pyrite-type rhodium disulfide / r2SCAN / DOS near EF (about ±0.4 eV) 0.702 states/eV per atom
orthorhombic tantalum(V) oxide (Pmmn, #59) / PBEsol / density ρ 7.585 g cm⁻³ / mean nearest-neighbor separation 1.935 Å / lattice parameter a 3.846 Å / b 13.02 Å / lattice parameter c 3.865 Å / mean distance between the tantalum site and the 5 closest atoms 1.949 Å [observed: Ta2O5 (phase not stated): density = 8.2 g/cm³ (printed as specific gravity)]
rhombohedral FeScLa2O6 (R-3, #148) / PBEsol+U / magnetization M 0.50 μB/atom
monoclinic Ta2ScY5O14 (C2/m, #12) / mBJ (remark: doubtful) / average electron effective mass 3.51 m0
face-centered tetragonal indium / r2SCAN / DOS near EF (about ±0.2 eV) 0.416 states/eV per atom / average vF 15.83 10⁵ m/s
monoclinic ZnPbSe2 (Cm, #8) / r²SCAN+rVV10 / volume per atom 27.7 Å³ per atom
simple cubic silicon, -1% (111) biaxial strain / GFN1-xTB (tight binding) / volume per atom 17.2 Å³ per atom [observed: unstrained Si (Fd-3m): volume = 20.02 Å³/atom (300 K, diffraction)]
wurtzite aluminium phosphide, ε_[1-100] = +3%, uniaxial / PET-OMat-S+D3(BJ) (machine-learned potential) / energy difference ΔE with respect to the unstrained lattice 6.965 meV/atom / σ_uniaxial (tensile > 0) 3.775 GPa
orthorhombic TaSr2ScO6 (Pmm2, #25), ε_[100] = +1.5%, uniaxial / PBE (remark: doubtful) / longest Ta–neighbour distance in the first coordination sphere 2.069 Å
zirconium diselenide, 2D sheet / PBE / computed Eg^dir 1.102 eV
monoclinic zinc metasilicate (C2/m, #12), ε_[010] = +2%, uniaxial / r2SCAN (remark: without LO-TO splitting) / top zone-centre optical mode 927 cm⁻¹
hexagonal YLaH6O6 (P-6, #174) / MS2 / volume per atom 9.3 Å³ per atom
tetragonal YCaPS (P4/mmm, #123) / SevenNet-0 (machine-learned potential) / Voigt–Reuss–Hill shear modulus 38.59 GPa / Young's modulus (Voigt–Reuss–Hill average) 98.39 GPa / second-order elastic constant C11 125.8 GPa / second-order elastic constant C12 64.59 GPa / second-order elastic constant C13 36.57 GPa / second-order elastic constant C33 130.4 GPa
orthorhombic CsGeI2Br (Pmm2, #25) / PET-OMat-S (machine-learned potential) / total-energy difference E − E(ordered Pmmm) 11.50 meV/atom
beta-Si3N4 (P63/m), -1.6% uniaxial strain along [0001] / HSE06@PBE / computed energy band gap 5.94 eV [observed: unstrained Si3N4 (amorphous): band gap = 5.0 eV (298 K)]
rhombohedral AlTlSSe (R3m, #160) / PBEsol / density ρ 6.534 g cm⁻³ / mean nearest-neighbor separation 2.668 Å / lattice parameter a 3.653 Å / lattice parameter c 22.58 Å / mean distance between the aluminum site and the 6 closest atoms 2.507 Å